[r²SCAN+rVV10] C2 N2 Nb3 V1 (#156), Cl_C center (next to 3 Nb and 3 V), Cl doping level: 12.5%: near-Fermi-level density of states (DOS, window half-width ≈ 0.4 eV) = 0.398 states/eV per atom
[optB88-vdW] Ge1 Mo1 Si3 W1 (#6): near-Fermi-level density of states (DOS, window half-width ≈ 0.4 eV) = 0.175 states/eV per atom
[r²SCAN+D3(BJ)-ATM] rock-salt ZrC: near-Fermi-level density of states (DOS, window half-width ≈ 0.4 eV) = 0.135 states/eV per atom, Voigt–Reuss–Hill shear modulus = 174.3 GPa, Hill-averaged Young's modulus = 419.1 GPa, elastic stiffness c11 = 482.9 GPa, elastic stiffness c12 = 110.7 GPa, elastic stiffness c44 = 166.8 GPa; vs measured: shear modulus 162 GPa, Young's modulus 400 GPa (ceramic, typical value), C11 472 GPa (single crystal, 298 K, carbon-deficient, ZrC0.89 to ZrC0.94), C12 100 GPa (roughly, at room temperature, from phonon dispersion curves), C44 159.3 GPa (rock salt, single crystal)
[DFT (PBE)] Ba1 Ca1 Nb2 O6 (#99), Na_Ca center, 1 in every 4 substituted: near-Fermi-level density of states (DOS, window half-width ≈ 0.4 eV) = 0.252 states/eV per atom
[DFT (LDA)] C2 Sc3 Tl2 V3 (#115): near-Fermi-level density of states (DOS, window half-width ≈ 0.4 eV) = 0.771 states/eV per atom, spin polarisation of the electronic states near the Fermi level = -1.05 %, highest spin magnetic moment among all atomic sites = 0.750 Bohr magnetons
[GFN1-xTB (tight binding)] C1 Si3 (#115), neutral V_C center, calculated in a cell of 32 atoms: near-Fermi-level density of states (DOS, window half-width ≈ 0.4 eV) = 0.269 states/eV per atom
[DFT (PBE)] Pt1 Te1 (#166), neutral V_Te center, calculated in a cell of 28 atoms: near-Fermi-level density of states (DOS, window half-width ≈ 0.4 eV) = 0.502 states/eV per atom
[AM05] Sr4Hf4Pb4BiAs (P1): near-Fermi-level density of states (DOS, window half-width ≈ 0.4 eV) = 0.642 states/eV per atom, formation energy referenced to the Cc phases of Sr2Hf2Pb2Bi and Sr2Hf2Pb2As = -8.448 meV/atom
[DFT (r2SCAN)] TaSi3C2Ge2 (Cm), Sb substituting for Si (site 1 of 3), 1 in 9: near-Fermi-level density of states (DOS, window half-width ≈ 0.4 eV) = 0.185 states/eV per atom
[DFT (LDA)] ordered W0.5Mo0.5N (#25), neutral V_N center (next to 2 Mo and 4 W), calculated in a cell of 32 atoms: near-Fermi-level density of states (DOS, window half-width ≈ 0.4 eV) = 0.446 states/eV per atom
[rev-vdW-DF2] HfTaNbC3 (Imm2): near-Fermi-level density of states (DOS, window half-width ≈ 0.4 eV) = 0.289 states/eV per atom
[DFT (PBE)] face-centered cubic Pd (remark: doubtful: the average over energy may be far from the value at the Fermi level itself, and can even change the other way): near-Fermi-level density of states (DOS, window half-width ≈ 0.4 eV) = 1.670 states/eV per atom
[DFT (PBE)] Ge5 Si1 Ta3 (#5): near-Fermi-level density of states (DOS, window half-width ≈ 0.4 eV) = 0.313 states/eV per atom
[DFT (PBE)] rock-salt CdTe (#225) (remark: doubtful): near-Fermi-level density of states (DOS, window half-width ≈ 0.4 eV) = 0.346 states/eV per atom
[DFT (r2SCAN)] Al3 As2 In1 P1 Sb1 (#38), neutral Sb_P center, calculated in a cell of 32 atoms: near-Fermi-level density of states (DOS, window half-width ≈ 0.4 eV) = 0.345 states/eV per atom
[DFT (PBE)] hexagonal FeSe, As_Se center, As doping level: 25%: near-Fermi-level density of states (DOS, window half-width ≈ 0.4 eV) = 1.120 states/eV per atom, spin polarisation of the electronic states near the Fermi level = -41.52 %, M_tot per cell = 8.497 Bohr magnetons, highest spin magnetic moment among all atomic sites = 2.398 Bohr magnetons